DFT results

Formula, Space group, System, measured, Method, Volume [Å3/atom]
TaScSe2Te2, P-6m2, -, -, rev-vdW-DF2, 26.4
Co6MoTi, P-6m2, (0001)-plane biaxial strain: +2.4%, -, r²SCAN, 11.5
In3Au, P63/mmc, -, -, PET-OMat-S (machine-learned potential), 25.7
rock-salt TiN, Fm-3m, -0.75% biaxial strain in the (001) plane, unstrained TiN (Fm-3m): volume 9.49 Å³/atom (diffraction), r²SCAN, 9.4